ordered Zr₀.₅Ti₀.₅O₂ (I-4m2, no. 119), (001)-plane biaxial strain: -1.6%; HSE06; calculated E_gap: 3.76 eV; vs experiment: unstrained Zr0.5Ti0.5O2 (alloy, Pbcn): band gap 3.65 eV (diffuse reflectance at room temperature)
TaVN₂ (P-6m2, no. 187), P = 6 GPa; PBEsol; DOS within ~0.2 eV of EF: 0.094 states/eV per atom
rock-salt SiC; PBE (remark: doubtful: it includes the strain energy of another functional's geometry); ΔE (vs. R3m phase): 743.2 meV atom⁻¹
CuGeAs (F-43m, no. 216); LDA; DOS within ~0.2 eV of EF: 0.228 states/eV per atom; average Fermi velocity: 5.279 10⁵ m/s; modulus of rigidity (Hill average): 26.62 GPa; VRH-averaged elastic modulus E: 73.60 GPa; stiffness matrix element C11: 158.2 GPa; stiffness matrix element C12: 77.02 GPa
BaAlGe (P-6m2, no. 187), (0001)-plane biaxial strain: +1.5%; PBE (remark: without LO-TO splitting); maximum zone-center phonon frequency (no LO-TO splitting): 307 cm⁻¹
BaRu₂P₂ (I4/mmm, no. 139); RPBE; mean atomic volume: 20.7 A^3/atom
Cu2TlSe2O10 (C2/m), +3% biaxial strain in the (001) plane; PBEsol; mean atomic volume: 15.2 A^3/atom
ordered InTe₀.₅Se₀.₂₅S₀.₂₅ (P3m1, no. 156), (0001)-plane biaxial strain: -2%; PBE+D3(BJ); E_strain: 5.251 meV atom⁻¹; average in-plane stress (tensile positive): -1.397 GPa
FeCoPt (Imm2, no. 44); RPBE; magnetic moment per atom: 1.61 Bohr magnetons per atom
MoSTe, sheet; PBEsol (remark: doubtful); valence band maximum below the vacuum level: 4.53 eV
ordered Sn₀.₅GeSi₁.₅N₄ (Pm, no. 6), +2.4% biaxial strain parallel to (001), zero out-of-plane strain; MACE-MPA-0 (machine-learned potential); E_strain: 14.72 meV atom⁻¹; average in-plane stress (tensile positive): 7.646 GPa
InTeI, two-dimensional crystal, uniaxial strain εxx = +3%, x ∥ shortest lattice vector; PW91; valence band maximum below the vacuum level: 6.27 eV